First-principles data

Calculations on the Mg-Ga-Al compound MgGaAl [Pnma, no. 62] with DFT-r2SCAN yield a formation energy of -0.12 eV per atom.

With r²SCAN+rVV10, we obtain for the Hg-Tl compound Hg<sub>2</sub>Tl<sub>7</sub> [P-3m1, no. 164] a formation energy of -0.01 eV per atom.

With DFT-r2SCAN, we obtain for Ra<sub>3</sub>Ir<sub>2</sub>O<sub>9</sub> (radium iridium oxide) [R-3c, no. 167] a formation energy of -1.85 eV per atom.

With r²SCAN+rVV10, we obtain for Ga4S [I4/m] a formation energy of 0.05 eV per atom.

With optB86b-vdW, we obtain for Sb<sub>2</sub>AsS<sub>2</sub> [C2/m, no. 12] a formation energy of -0.21 eV per atom.

With r²SCAN+rVV10, we obtain for Hf<sub>3</sub>C<sub>2</sub>O [C2/m, no. 12] a formation energy of -1.72 eV per atom.

With HSE06+D3, we obtain for CuN3 [I41/amd] a formation energy of 0.66 eV per atom. In the lab, it shows a formation enthalpy of 281 kJ/mol.

Calculations on Zr3TiO8 [Fmm2] (no spin) with DFT-HSE06 yield a formation energy of -3.47 eV per atom.